When tetragonal Zr6In4AlGa (I4/mmm) is calculated with r2SCAN+SOC, the density of states N(E) averaged over approximately EF ± 0.4 eV is 0.625 states/eV per atom. We ran HSE06 on the orthorhombic Hf3Ti2In (010) surface (Cmmm) (d_slab = 6.6 Å) (remark: doubtful: it includes the strain energy of another functional's geometry) and found that its surface energy γ is 2.25 J m⁻². We ran PBEsol on an arsenic-for-germanium substitution (As_Ge) (next to 2 Ge and 6 Sc) in orthorhombic scandium digermanide (Cmcm) (on 1 of 36 sublattice sites) (remark: doubtful) and found that its density of states N(E) averaged over approximately EF ± 0.4 eV is 0.382 states/eV per atom. When a two-dimensional crystal of monoclinic In2GaTeSe2 (Cm) (2 ML) is calculated with HSE06+D3 (remark: doubtful), the IP is 5.52 eV. We ran MS0 on the tetragonal YIr4Ga6 (001) surface (I-42m) (d_slab = 13.8 Å) and found that its density of states N(E) averaged over approximately EF ± 0.2 eV is 0.577 states/eV per atom. We ran SevenNet-l3i5 (machine-learned potential) on the rhombohedral Co5Cu2 (11-20) surface (R-3m) (d_slab = 3.7 Å) and found that its surface energy γ is 2.23 J m⁻². When a neutral platinum vacancy (V_Pt) (next to 3 Ca and 6 Ge) in trigonal CaPtGe (P31m) (27-atom supercell, referenced to the pure elements) is calculated with r2SCAN+SOC, the defect formation enthalpy ΔHf is 2.30 eV. We ran MACE-MPA-0 (machine-learned potential) on Ni5Co6 (C2/m) and found that its G_VRH is 114.8 GPa, its VRH-averaged elastic modulus E is 293.5 GPa, its highest Gamma-point phonon wavenumber of the calculated cell is 247.7 1/cm, its ν (Hill average) is 0.279, its polycrystalline longitudinal sound velocity is 6.471 km s⁻¹ and its speed of sound (shear waves, polycrystal) is 3.586 km s⁻¹. We ran PET-MAD-S 1.6 (machine-learned potential) on rhombohedral RbYTlInI6 (R3) and found that its enthalpy of formation is -1.39 eV per atom. When the orthorhombic germanium selenide (010) surface (Imm2) (d_slab = 15.8 Å) is calculated with optB88-vdW, the CBM depth below vacuum is 4.60 eV. Experiment gives GeSe (Pnma) an electron affinity of 4.27 eV (ionisation energy less the band gap). We ran PBEsol on a neutral nitrogen interstitial (N_i) in hexagonal Mo2Ir3Rh3 (P-6m2) (cell size N_atoms = 24) and found that its density of states N(E) averaged over approximately EF ± 0.4 eV is 0.766 states/eV per atom. When monoclinic Li3Al2GaO6 (Cm) is calculated with MACE-MPA-0 (machine-learned potential), the speed of sound (shear waves, polycrystal) is 3.753 km s⁻¹ and the elastic Debye temperature θD is 564.9 K. We ran r2SCAN on cubic SrCaGe (F-43m) and found that its enthalpy of formation is -0.67 eV per atom. When the hexagonal MoPt5 (10-10) surface (P-62m) (d_slab = 4.1 Å) is calculated with HSE06, the density of states N(E) averaged over approximately EF ± 0.2 eV is 0.916 states/eV per atom. When a neutral copper interstitial (Cu_i) in rhombohedral Ga6AlPAs6 (R3m) (42-atom supercell, referenced to the pure elements) is calculated with r2SCAN, the defect formation enthalpy ΔHf is 2.20 eV. When the (010) surface of BaAu2SnS4 (I222) (11.5 Å film) is calculated with PBEsol+D3(BJ) (remark: doubtful: it includes the strain energy of another functional's geometry), the surface energy γ is 0.38 J m⁻².